In the lab, PtV (P4/mmm) shows a volume of 14.08 Å³/atom (diffraction). At the r2SCAN+D3(BJ) level, B19 PtV (Pmma, #51) shows a cell volume per atom of 13.8 Å³/atom. According to r2SCAN+rVV10, a neutral vacancy on the indium sublattice (V_In) in In2Ni6N (Fm-3m, #225) (36-atom cell, from the pure elements) has a formation energy E_f of 2.15 eV. According to TASK, the (11-20) surface of CaAuSb (P63mc) (9.3 Å film) has an ionization potential (IP) of 3.26 eV. According to DFT-PBEsol, a CuNiMo(11-20) slab (P-6m2, #187) (10.2 Å film) has a surface energy γ of 2.81 J m-2. At the OFR2 level, fcc Ir (Fm-3m, #225) shows a mean density of states in a window of roughly ±0.4 eV centred on E_F of 0.940 states/eV per atom. At the DFT-r2SCAN level, ordered Ba0.5Sr0.5Cu3O4 (Immm, #71) shows a mass per unit volume of 5.409 g/cc, a ⟨d_NN⟩ of 2.021 Å, a cell parameter a of 5.487 Å, a b-axis lattice constant of 7.517 Å, a c lattice constant of 10.93 Å and an average nearest-neighbor distance around Ba (CN = 8) of 2.797 Å. According to DFT-HSE06, niobium-site molybdenum (Mo_Nb) in NbInO4 (P2/c, #13) (1 in 4) (remark: doubtful: it includes the strain energy of another functional's geometry) has an energy of substitution of 3.54 eV. According to vdW-DF-C09, the neutral sulfur self-interstitial (S_i) in InTi3S6 (P-3m1, #164) (30-atom cell, from the pure elements) (remark: doubtful: it includes the strain energy of another functional's geometry) has a formation energy E_f of -0.54 eV.